Simulation summary

DFT (PBEsol) gives the (11-20) surface of CuPt-ordered Ga2PAs (R3m) (4.0 Å film) a theoretical band gap of 0.6 eV. In the lab, bulk Ga2PAs (alloy, F-43m) shows a band gap of 2.0 eV (300 K).
DFT (PBEsol) gives B2 ZnCu an energy of formation of -0.1 eV per atom. Experimentally, it has a formation enthalpy of -23 kJ/mol.
DFT (PBEsol) predicts that trigonal AlGaNAs (P3m1, No. 156) has a density of states within about 0.4 eV of the Fermi level of 0.109 states/eV per atom.
DFT (PBEsol) predicts that O(N) (next to 6 Nb) in hexagonal Nb3TaN4 (P-6m2, No. 187) (x_O = 25%) has a density of states within about 0.4 eV of the Fermi level of 0.376 states/eV per atom.
HSE06@PBE gives a two-dimensional crystal of monoclinic Sn2SeTe (P21/m, No. 11) (1L nanosheet) a theoretical band gap of 1.3 eV.
DFT (PBE) predicts that Mo substituting for Ti in C15 TiCo2 (Fd-3m) (1 in 8) has a density of states within about 0.4 eV of the Fermi level of 1.438 states/eV per atom, a spin polarisation near the Fermi level of -6.50 % and a largest spin moment on one atom of 0.225 μB.
DFT (PBEsol) predicts that rhombohedral Ga2Li3 (R-3m, No. 166) has a lattice constant a of 4.342 Å, a lattice constant c of 13.79 Å, a density of 3.546 g/cm³, a mean distance to the nearest neighbour of 2.660 Å and a shortest distance between two atoms of 2.653 Å. As measured, it has a = 4.367, c = 13.896 Å (Al2Li3 type).
PBE+D3(BJ) predicts that the (001) surface of CuP2 (P21/c) (7.0 Å film) (remark: doubtful: it includes the strain energy of another functional's geometry) has a surface energy of 1.7 J/m².